{"formula": "ZrSnSe4", "sg": "P-3m1", "xc": "PBE+D3(BJ)", "volume [Å^3/atom]": 25}
{"formula": "γ-TeO2", "case": "(001) plane strained biaxially by -1.5%", "xc": "MACE-MPA-0 (machine-learned potential)", "volume [Å^3/atom]": 17, "lab value": "unstrained TeO2 (P212121): volume 15.23 Å³/atom (diffraction)"}